{"compound": "CaCuAsF", "space_group": "P4/nmm", "system": "uniaxial [100] strain of +0.5%", "method": "DFT-HSE06", "volume [Å³/atom]": 16.7}
{"compound": "RhSn4", "space_group": "P3121", "system": "+1% isotropic strain within the (11-20) plane", "method": "DFT-PBEsol", "volume [Å³/atom]": 23.0}
{"compound": "Li2MgCuF6", "space_group": "P4/mmm", "method": "rev-vdW-DF2", "volume [Å³/atom]": 12.0}
{"compound": "monoclinic barium bismuthate", "space_group": "C2/m", "method": "vdW-DF2", "volume [Å³/atom]": 18.4, "measured": "volume = 16.42 Å³/atom (diffraction)"}